With r²SCAN, we obtain for the (110) surface of bcc Fe (Im-3m) (5.9 Å film) a calculated VBM–CBM gap of 0.00 eV. Measurements on bulk Fe (Im-3m) find a band gap of 0 eV (a metal, no gap). Calculations on a (101̄0) slab of In₃Cu₂RhMg₃ (about 13 Å thick (on the ordered crystal's own axes), with Hg for the outermost In) with r²SCAN yield a calculated VBM–CBM gap of 0.00 eV. Calculations on NiLa₂S (001) (Cmcm) (6.2 Å film) with HSE06 yield a calculated VBM–CBM gap of 0.00 eV. Calculations on SnCuAg₂Se₄ (100) (I4̄2m) (5.7 Å film) with HSE06 yield a calculated VBM–CBM gap of 0.00 eV. Calculations on a (110) slab of LiMgN (lithium magnesium nitride) (F4̄3m) (8.8 Å film) with sX-LDA yield a calculated VBM–CBM gap of 1.80 eV. As measured, bulk LiMgN (alloy, Fm-3m) has a band gap of 3.3 eV. With PBEsol, we obtain for GaZnZr₄C₂ (112̄0) (P6̄m2) (8.2 Å film) a calculated VBM–CBM gap of 0.00 eV. Calculations on the (100) surface of HfCoSi (I4/mmm) (7.4 Å film) with HSE06 yield a calculated VBM–CBM gap of 0.00 eV. Calculations on OsLaGe₃ (100) (I4mm) (8.8 Å film) with r²SCAN yield a calculated VBM–CBM gap of 0.00 eV. With PBEsol, we obtain for Cu₂AuMg (I4/mmm) a calculated VBM–CBM gap of 0.00 eV. Calculations on NbHg₂F₆ (101̄0) (P3̄1m) (17.3 Å film) with r2SCAN+D3(BJ)-ATM yield a calculated VBM–CBM gap of 0.00 eV. Calculations on AlNiHf₄ (P4/mcc) with r²SCAN yield a calculated VBM–CBM gap of 0.00 eV. With PBEsol, we obtain for NbAlSc₂O₇ (Cm) a calculated VBM–CBM gap of 4.23 eV. With PBEsol, we obtain for Zr₃HfSe₄H₈ (R3m) a calculated VBM–CBM gap of 0.15 eV. With rev-vdW-DF2, we obtain for GaInSb₂ (110) (Pmc2₁) (11.6 Å film) a calculated VBM–CBM gap of 0.49 eV. When bulk Ga0.5In0.5Sb (alloy, F-43m) is measured, the band gap is 0.43 eV. With r2SCAN+SOC, we obtain for Al₂ZnAu₈ (001) (P1̄) (13.2 Å film) a calculated VBM–CBM gap of 0.00 eV. With r2SCAN+SOC, we obtain for ZnMoZrHf (P4mm) a calculated VBM–CBM gap of 0.00 eV. Calculations on Al₃GaInP₅ (112̄0) (R3m) (3.9 Å film) with HSE03 yield a calculated VBM–CBM gap of 2.69 eV. With TASK, we obtain for a nanosheet of GaSF (P3m1) (1 layer) a calculated VBM–CBM gap of 5.13 eV. Calculations on Al₆MoNb (010) (C2/m) (3.9 Å film) with HSE06 yield a calculated VBM–CBM gap of 0.00 eV. Calculations on BiZnFr (P6̄m2) with HSE06 yield a calculated VBM–CBM gap of 0.00 eV. With PBEsol, we obtain for a (0001) slab of Ca (calcium metal) (about 13 Å thick, with Sr for the outermost Ca) a calculated VBM–CBM gap of 0.00 eV. With PBEsol, we obtain for a (010) slab of Pd₂YbSi (about 10 Å thick) a calculated VBM–CBM gap of 0.00 eV. Calculations on Be₂SeTe (I4̄2d) with MGGAC yield a calculated VBM–CBM gap of 3.20 eV. With HSE06+D3(BJ), we obtain for PdPtS₄ (C2/m) a calculated VBM–CBM gap of 1.07 eV.